At the PBEsol level, SnGeSe4 (space group P-42c) shows an average volume per atom of 28.1 Å^3/atom.

At the r2SCAN+D3(BJ) level, 1T-TiTe2 (space group P-3m1) (+1% uniaxial strain along [11-20]) shows a theoretical band gap of 0.00 eV. Experimentally, unstrained TiTe2 (P-3m1) has a band gap of 0 eV (metallic, no gap).

At the r²SCAN level, Ir5Au (space group Cmmm) (biaxial ε∥ = +2%, (100) plane) shows an average volume per atom of 15.1 Å^3/atom.

At the GW (G₀W₀@HSE06) level, Sb4S3Se2Te (space group P3m1) (uniaxial strain ε = -0.75% along [1-100]) shows a theoretical band gap of 0.76 eV.